Simulation summary

Ba4H4At3I in I4mm, no. 107 / HSE / calculated VBM–CBM gap: 3.59 eV
Zr2AgCu in P4/mmm, no. 123 / AM05 / calculated VBM–CBM gap: 0.00 eV
Co3Ni in Pm-3m, no. 221, external pressure of 4.5 GPa / PBEsol+DMFT / calculated VBM–CBM gap: 0.00 eV
TaIrGe in F-43m, +0.8% biaxial strain in the (110) plane / GGA-PBEsol / calculated VBM–CBM gap: 0.87 eV [observed: unstrained TaIrGe (cubic half-Heusler (LiAlSi-type), F-43m): band gap 1.64 eV (ceramic, 300 K, UV-vis diffuse reflectance)]
SrCu2O2 in I4_1/amd, no. 141, +2% [001] uniaxial strain / mBEEF / calculated VBM–CBM gap: 2.15 eV [observed: unstrained SrCu2O2 (tetragonal, I41/amd): band gap 3.3 eV (direct)]
Sr3CaBr8 in I4/mmm, +3% uniaxial strain along [001] / r²SCAN / calculated VBM–CBM gap: 4.56 eV
Ta2SiP in P4mm / HSE12s / calculated VBM–CBM gap: 0.00 eV
hexagonal barium dibromide in P-62m, no. 189, +3% [1-100] uniaxial strain / PBE0 / calculated VBM–CBM gap: 5.60 eV
ZnGe2O5 in C2/c, no. 15 / HSE / calculated VBM–CBM gap: 3.92 eV
ordered Ti2BiSb2.5As0.5 in Amm2, no. 38 / HSEsol / calculated VBM–CBM gap: 0.00 eV
Fr2AgBiBr2Cl4 in I4/mmm, no. 139 / HISS / calculated VBM–CBM gap: 2.92 eV
B2 NiMn in Pm-3m / GW (G₀W₀@PBE) / calculated VBM–CBM gap: 0.00 eV [observed: NiMn (L1_0, P4/mmm): band gap 0 eV (a metal, no gap)]
cubic magnesium dioxide, -3% biaxial strain parallel to (001) / evGW0@PBEsol / calculated VBM–CBM gap: 7.99 eV [observed: MgO2 (Pa-3): optical gap 4.41 eV (nanostructure, UV-Vis absorption)]
Al2S2ClBr in Cm / HSE06+D3 / calculated VBM–CBM gap: 4.45 eV
Fe2AuC in C2/m, no. 12 / HSE12 / calculated VBM–CBM gap: 0.00 eV
ordered LaRuGe0.5Si0.5 in P4mm, no. 99, external pressure of 6 GPa / HSE / calculated VBM–CBM gap: 0.00 eV